Simulation summary

Ga₃PBi₂ in No. 44; r2SCAN+D3(BJ)-ATM; cell volume per atom 27.2 Å³ per atom
NaCl-type tin monosulfide; r2SCAN+SOC; cell volume per atom 24.3 Å³ per atom [experimental value: volume 24.39 Å³/atom (diffraction)]
Co₂Fe₅ in No. 69, -2.4% equibiaxial strain in (001); DFT (PBE); cell volume per atom 11.1 Å³ per atom
Sn₂LaRbO₆ in No. 123, +0.75% equibiaxial strain in (100); MACE-MPA-0 (machine-learned potential); cell volume per atom 14.1 Å³ per atom
MoSi2-type Au2Al in I4/mmm; PET-OMat-S (machine-learned potential); cell volume per atom 16.7 Å³ per atom
ordered Cd₀.₇₅Zn₀.₂₅Se₀.₂₅Te₀.₇₅ in No. 160; r2SCAN meta-GGA; cell volume per atom 31.9 Å³ per atom
PtZnSe₂ in No. 164; DFT (PBE); cell volume per atom 19.7 Å³ per atom
ZrSiO4 in R-3m, at 4 GPa; rigid-ion Morse (force field); cell volume per atom 22.8 Å³ per atom [experimental value: ZrSiO4 (I41/amd) at ambient pressure: volume 10.93 Å³/atom (diffraction)]